- rhombohedral Cd$_{3}$ZnSeTe$_{3}$ in R3m, no. 160, at 1.5 GPa: PET-OMat-S (machine-learned potential) volume 31.8 Å^3/atom
- Fe2Au3Ni3 in Pmmm: PBEsol volume 13.3 Å^3/atom
- orthorhombic ScTaO$_{4}$ in Cmc2$_{1}$, no. 36, at 3 GPa: PBEsol volume 12.3 Å^3/atom
- tetragonal Zn$_{2}$NF in P$\bar{4}$m2, no. 115, at 5 GPa: PBEsol volume 13.0 Å^3/atom
- trigonal Zn$_{4}$GeSiO$_{8}$ in P3m1, no. 156: rigid-ion Morse (force field) volume 10.7 Å^3/atom
- hexagonal HfV$_{4}$C$_{3}$ in P6$_{3}$/mmc, no. 194, uniaxial strain ε = -2% along [0001]: PBEsol volume 10.8 Å^3/atom
- tetragonal Pb$_{4}$SnSe$_{5}$ in I4/mmm, no. 139, uniaxial strain ε = -0.8% along [001]: GFN1-xTB (tight binding) volume 25.0 Å^3/atom
- tetragonal Tl$_{2}$TaNbO$_{6}$ in P4/mmm, no. 123: MACE-MPA-0+D3(BJ) (machine-learned potential) volume 13.5 Å^3/atom
- cubic Sn$_{5}$Si$_{3}$ in P$\bar{4}$3m, no. 215: PET-OMAD-S (machine-learned potential) volume 28.8 Å^3/atom
- TiNbCo4 in Pmma, +2.4% biaxial strain in the (010) plane: PBEsol volume 12.3 Å^3/atom
- monoclinic Ru$_{2}$GeSi in P2$_{1}$, no. 4, uniaxial strain ε = -1.5% along [010]: PBE volume 13.9 Å^3/atom
- rhombohedral KAuC$_{2}$N$_{2}$ in R$\bar{3}$, no. 148: PBE volume 24.1 Å^3/atom; vs lab value: volume = 22.41 Å³/atom (diffraction)
- monoclinic FeMoSi$_{2}$ in P2$_{1}$, no. 4, (001) in-plane biaxial strain of +1%: PBEsol volume 12.7 Å^3/atom
- orthorhombic WMoN$_{2}$ in Pmma, no. 51: PBE (remark: doubtful: the cells may differ in a second way, such as a distortion that only some of them made, so their differences needn't come from the stated change) volume 10.1 Å^3/atom
- trigonal In$_{3}$P$_{2}$As in P3m1, no. 156: PET-MAD-S 1.6 (machine-learned potential) volume 26.6 Å^3/atom
- monoclinic B$_{6}$N$_{5}$P in Cm, no. 8, (001) in-plane biaxial strain of -2.4%: PBE volume 6.6 Å^3/atom